First-principles data

[HSE06@PBE] SnGeN2 [Ima2], (010) surface, 11.5 Å film: ionization potential = 4.68 eV
[vdW-DF2] 3R-MoS₂ [R3m], 2D sheet, 1 layer: calculated band gap = 1.24 eV
[PBEsol] Co2GeSi [P21], (100) surface, 4.5 Å film: work function = 4.63 eV
[PBE] Ga3P2As [Imm2]: formation energy = -0.39 eV per atom
[PBE] (112̄0) rhombohedral PbCdSSe surface [R3m], 6.3 Å film: electron affinity = 3.72 eV
[PBE] cubic SrTiO3 [Pm-3m], neutral O vacancy, 40-atom cell (remark: doubtful: the moment doesn't fit the electron count, so bands are partly filled on this k-mesh): net spin moment of the cell = 1.244 μB, largest spin moment on one atom = 0.139 μB
[PBEsol] rock-salt VC [Fm-3m], Zr substituting for V, 1 in 16: density of states within about 0.4 eV of the Fermi level = 0.529 states/eV per atom
[PBE] WMo2 [Fmmm], (001) surface, 6.7 Å film: surface energy = 2.94 J/m²
[LDA] GeS, 2D sheet: ionization potential = 4.75 eV
[PBEsol] Si2GeSn [Cm]: formation energy = 0.22 eV per atom
[PBE] rhombohedral NiO [R3̄m], neutral interstitial Li atom, 28-atom cell (remark: doubtful: the moment doesn't fit the electron count, so bands are partly filled on this k-mesh): net spin moment of the cell = 0.812 μB, largest spin moment on one atom = 1.312 μB
[HSE06@PBE] (101̄0) trigonal Li₂HfF₆ surface [P3̄1m], 17.2 Å film: ionization potential = 10.61 eV
[PBE] BP, thin (110)-oriented layer, about 10 Å thick, with N for the outermost P: calculated smallest direct gap = 0.738 eV
[PW91] rhombohedral AgNaBr₂ [R3̄m], I dopant on a Br site, 1 in 14 (remark: doubtful: it includes the strain energy of another functional's geometry): substitution energy = 0.43 eV
[PBEsol] wurtzite InSb [P63mc], (11-20) surface, 9.4 Å film: ionization potential = 4.71 eV [expt.: InSb (F-43m): ionisation energy = 4.8 eV (photoemission threshold)]
[PBE] cubic Cd₄SnSiO₈ [F4̄3m], Al dopant on a Cd site, 25% Al: lattice constant a = 8.945 Å, mean distance from the doped site to its 6 nearest neighbours = 2.058 Å, change in volume per atom = -5.335 %
[HSE06@PBE] LiGaSe2 [I-42d], (110) surface, 8.3 Å film: calculated band gap = 3.36 eV [expt.: bulk LiGaSe2 (I-42d): band gap = 3.4 eV (powder, optical band gap)]
[PBEsol] Mg3ZnO4 [Pmmm]: bulk modulus = 164 GPa
[PBE] Na4IrO4 [I4/m] (remark: doubtful: it includes the strain energy of another functional's geometry): formation energy = -1.22 eV per atom
[LDA] CaNi2Si [P63/mmc], (10-10) surface, 3.4 Å film: work function = 4.04 eV
[LDA (VWN)] rhombohedral ZrTi₄N₅ [R3̄m]: density of states within about 0.4 eV of the Fermi level = 0.394 states/eV per atom
[HSE06] zinc-blende SiGe [F-43m]: calculated band gap = 1.16 eV [expt.: Si0.5Ge0.5 (alloy, amorphous): optical gap = 1.43 eV (film, hydrogenated a-Si,Ge:H, about 50 at.% Ge, magnetron sputtered, Tauc plot)]
[PBE] orthorhombic TiTaNbC₃ [Imm2]: volume = 11.0 Å³ per atom
[PBE] (001) monoclinic Ni₃In₂Sb₂ surface [C2/m], 10.3 Å film: surface energy = 0.85 J/m²